DFT results

K3BeZr6Cl15 (space group C2/c) | DFT-HSE06 | theoretical least direct gap: 1.63 eV | theoretical band gap with spin-orbit coupling: 1.60 eV
Cs3CeY2Se6 (space group C2/m) | DFT-HSE06 | theoretical least direct gap: 3.01 eV
RbAsBr4 (space group Cmcm) | DFT-HSE06 | theoretical least direct gap: 1.11 eV | theoretical band gap with spin-orbit coupling: 1.01 eV
Cs2TlAs (space group Amm2) | DFT-HSE06 | theoretical least direct gap: 0.69 eV | theoretical band gap with spin-orbit coupling: 0.59 eV | theoretical least direct gap with spin-orbit coupling: 0.62 eV
Zn3MnS4 (space group P-43m) | DFT-HSE06 | theoretical least direct gap: 3.19 eV
Bi2AlSe4Br (space group C2/m) | DFT-HSE06 | theoretical least direct gap: 1.97 eV | theoretical band gap with spin-orbit coupling: 1.55 eV | theoretical least direct gap with spin-orbit coupling: 1.66 eV
CaLa2B10O19 (space group C2) | DFT-HSE06 | theoretical least direct gap: 7.62 eV | theoretical band gap with spin-orbit coupling: 7.53 eV; vs measured: band gap 8.3 eV
K2YGaBr6 (space group R3) | DFT-HSE06 | theoretical least direct gap: 4.13 eV | theoretical band gap with spin-orbit coupling: 4.04 eV
NaFe3Cl9 (space group Cc) | r²SCAN+U+rVV10 | theoretical least direct gap: 1.22 eV
NiAl2GeO6 (space group R3) | DFT-HSE06 | theoretical least direct gap: 5.50 eV
Ba5Sb4 (space group Cmce) | DFT-HSE06 | theoretical least direct gap: 1.12 eV | theoretical band gap with spin-orbit coupling: 0.70 eV | theoretical least direct gap with spin-orbit coupling: 1.04 eV
MnTiNbSe4 (space group P1) | DFT-HSE06 | theoretical least direct gap: 0.84 eV
In2VF6 (space group P2_1/c) | DFT-HSE06 | theoretical least direct gap: 0.95 eV
PuBrF2 (space group Cmcm) | r²SCAN+U | theoretical least direct gap: 1.24 eV | theoretical band gap with spin-orbit coupling: 1.20 eV
Cs2Li2P2Se6 (space group C2/m) | DFT-HSE06 | theoretical least direct gap: 2.45 eV | theoretical band gap with spin-orbit coupling: 2.40 eV
Mg2NiWO6 (space group R3) | r²SCAN+U | theoretical least direct gap: 3.30 eV | theoretical band gap with spin-orbit coupling: 3.15 eV
C17H13NO4 (space group P2_1) | DFT-HSE06 | theoretical least direct gap: 3.59 eV | theoretical band gap with spin-orbit coupling: 3.54 eV
K2TiSi3O9·H2O (space group P2_12_12_1) | DFT-HSE06 | theoretical least direct gap: 5.40 eV | theoretical band gap with spin-orbit coupling: 5.37 eV
TeO2 (space group P-1) | DFT-HSE06 | theoretical least direct gap: 3.88 eV | theoretical band gap with spin-orbit coupling: 3.76 eV | theoretical least direct gap with spin-orbit coupling: 3.84 eV; vs measured: TeO2 (P41212): optical gap 3.5 eV; TeO2 (alpha-TeO2 (paratellurite), P41212): smallest direct gap 3.79 eV (powder, diffuse reflectance spectroscopy)
GaGeSe3 (space group P-31m) | r²SCAN+rVV10 | theoretical least direct gap: 1.23 eV
Na6VI8 (space group Fm-3m) | DFT-HSE06 | theoretical least direct gap: 4.03 eV | theoretical band gap with spin-orbit coupling: 4.00 eV
Sr5Cr3F19 (space group P1) | r²SCAN+U | theoretical least direct gap: 2.92 eV
NiSiO3 (space group C2/c) | DFT-HSE06 | theoretical least direct gap: 4.92 eV
Na2TlLaI6 (space group R3) | r²SCAN+rVV10 | theoretical least direct gap: 3.16 eV | theoretical band gap with spin-orbit coupling: 2.93 eV
RbBCl3 (space group Pnnm) | DFT-HSE06 | theoretical least direct gap: 6.34 eV | theoretical band gap with spin-orbit coupling: 6.21 eV
Rb2B2P2O9 (space group P-1) | DFT-HSE06 | theoretical least direct gap: 7.72 eV | theoretical band gap with spin-orbit coupling: 7.55 eV
C15H15ClN4O4 (space group P-1) | DFT-HSE06 | theoretical least direct gap: 2.18 eV | theoretical band gap with spin-orbit coupling: 2.17 eV
SrZnFe(PO4)2 (space group P-1) | DFT-HSE06 | theoretical least direct gap: 3.82 eV
Rh2TiS4 (space group C2/m) | DFT-HSE06 | theoretical least direct gap: 0.89 eV
Sr3LuFeO6 (space group R-3c) | DFT-HSE06 | theoretical least direct gap: 3.43 eV
Sr2HoReO6 (space group Fm-3m) | DFT-HSE06 (remark: 4f levels left out) | theoretical least direct gap: 1.30 eV
Tl2Ti2O7 (space group C2/m) | DFT-r2SCAN | theoretical least direct gap: 2.25 eV | theoretical band gap with spin-orbit coupling: 2.19 eV